Computed values

DFT (PBE) run on Li9Ge4 (P63/mmc), -2.4% uniaxial strain along [0001] finished: lattice constant a = 4.472 Å, lattice constant c = 23.22 Å, density = 2.915 g/cm³, mean distance to the nearest neighbour = 2.559 Å, shortest distance from Ge to its first shell of neighbours = 2.390 Å, longest distance from Ge to its first shell of neighbours = 3.126 Å; vs expt.: unstrained Li9Ge4 (Cmcm): density 2.71 g/cm³ (single crystal, X-ray density, X-ray diffraction)
DFT (PBEsol) run on tetragonal ordered SrHf0.5Zr0.5O3 (I4/m, no. 87), +0.8% biaxial strain in the (001) plane finished: lattice constant a = 5.772 Å, lattice constant c = 8.259 Å, density = 6.530 g/cm³, mean distance to the nearest neighbour = 2.177 Å, shortest distance from Zr to its first shell of neighbours = 2.074 Å, longest distance from Zr to its first shell of neighbours = 2.100 Å
r2SCAN+rVV10 run on hexagonal chromium monoantimonide (P63/mmc, no. 194), on the lattice of TiSb finished: density of states within about 0.2 eV of the Fermi level = 0.467 states/eV per atom, spin polarisation near the Fermi level = 69.20 %, largest spin moment on one atom = 3.392 μB; vs expt.: CrSb (P63/mmc): ordered moment 3.2 μB (for Cr, give or take 0.4, at 25 K, by polarised neutron diffraction, on a single crystal)
DFT (PBE) run on rhombohedral TaV2MoS6 (R3, no. 146) (remark: not the ground state) finished: formation energy = -0.86 eV per atom